Simulation summary

Formula; Symmetry; System; Method; Remark; Result; expt.
ZrThTe₆; Pm; -; r2SCAN+rVV10; -; magnetic moment per atom 0.0 μB per atom; -
ilmenite-type ZnSiO₃; -; ion: Zn, by: vacancy, directions: 1; r2SCAN (on a learned potential's structures, which DFT didn't relax again where its forces were small, with any size correction from that potential's own relaxations); -; Zn vacancy migration barrier 0.41 eV; -
Ca₂O₃H₂; P3̄m1; -; r2SCAN+rVV10; -; "volumetric mass density 2.64 g cm⁻³; ΔE vs. competing phases 29 meV/atom; cohesive energy E_c 4.90 eV per atom"; -
Rh₂TbSi₂; I4/mmm; -; DFT (r2SCAN); 4f moments left out; magnetic moment per atom 0.0 μB per atom; saturation moment per atom = 1.81 μB (single crystal, in a saturating field, 4.2 K, extraction magnetometry)
Pt₂Er₃; R3̄; (31̄2̄1)-oriented surface; DFT (r2SCAN); -; surface energy γ 1.1 J m-2; -
Er₈Li₂H₈S₉; R3̄m; (0001)-oriented surface; G0W0 from r2SCAN, with the vacuum from r2SCAN; 4f levels left out; "ionization energy (G0W0) 3.92 eV; electron affinity χ at the G_0W_0 level 0.87 eV"; -
Sb3O4Cl; P2/c; -; hybrid DFT (HSE06); -; calculated band gap 3.9 eV; -
1.7 µm of GaP, doped to 1e15 cm⁻³; -; -; PBE phonon scattering with HSE06-matched bands in an energy-diffusion equation; -; drift velocity of electrons at breakdown 0.734 10⁷ cm/s; -
Nb₂Zr₃Si₃B; P6₃/mcm; -; DFT (r2SCAN); -; formation energy per atom -0.9 eV per atom; -
ZnBaO₂; P3₁21; -; hybrid DFT (HSE06); -; Heyd–Scuseria–Ernzerhof (HSE06) energy gap E_g 3.94 eV; -
tiemannite (HgSe); -; -; DFT (r2SCAN); -; "volumetric mass density 7.86 g cm⁻³; ΔE vs. competing phases 5 meV/atom; cohesive energy E_c 1.75 eV per atom; N(E_F) 0.01 per eV per atom"; density = 8.266 g/cm³ (tiemannite), cohesive energy = 344 kJ/mol (heats of formation)
Rb2CF6; P-421m; -; hybrid DFT (HSE06); -; calculated smallest direct gap 7.07 eV; -
SnHfO₄; Cmmm; -; DFT (r2SCAN); -; "ε_∞ 4.18; frequency of the lowest Γ-point optical mode 121 cm⁻¹; max. Gamma-point phonon frequency (incl. LO/TO splitting) 778 cm⁻¹"; -
P in +2% strained Si(001) in the presence of As (Δμ = −0.57 eV); -; -; LDA; -; "surface formation energy 1.07 J m-2; chemical potential at which the surface clears -0.902 eV; average surface stress τ_avg 1.97 N/m; margin to a phase boundary 0.29 eV"; -
NaGe₂N₃; Cmc2₁; -; DFT (r2SCAN); -; mean atomic volume 12 Å3/atom; -
GaCdTlS₄; I4̄; -; hybrid DFT (HSE06); -; calculated band gap 2.2 eV; -
cubic ZrBaO₃; -; -; r2SCAN+rVV10; -; "hydrogenic acceptor ionization energy E_A 23.96 meV; effective acceptor Bohr radius a_A 5.8 angstrom; ε_static (point-charge screening) 49.9"; -
AlKSi; P4/nmm; (001)-oriented surface; DFT (PBE); -; surface energy γ 0.1 J m-2; -
Bi₆RhNi; Pmc2₁; -; DFT (r2SCAN); -; magnetic moment per atom 0.0 μB per atom; -
ThSe₃; P2₁/m; -; the learned potential PET-MAD, at DFT's structures; -; energy of formation ΔE_f from a machine-learned interatomic potential -1.645 eV per atom; -
Mo₂V₂O₁₁; P1̄; -; r2SCAN+rVV10; -; "calculated V(dE_g/dV) -2.22 eV; band gap pressure coefficient 53.2 meV per GPa; calculated change in the minimum direct gap per unit volumetric strain -2.28 eV"; -
Sn₄Au₅Cs; P3̄m1; (101̄1)-oriented surface; DFT (PBE); perhaps lowered by a distortion; surface energy γ 0.2 J m-2; -
Rh₃La₂; Cmce; -; r2SCAN+rVV10; -; "volumetric mass density 9.30 g cm⁻³; cohesive energy E_c 5.85 eV per atom; N(E_F) 0.883 per eV per atom"; -
NaF; P6₃/mmc; (101̄2)-oriented surface; DFT (r2SCAN); -; surface energy γ 0.6 J m-2; -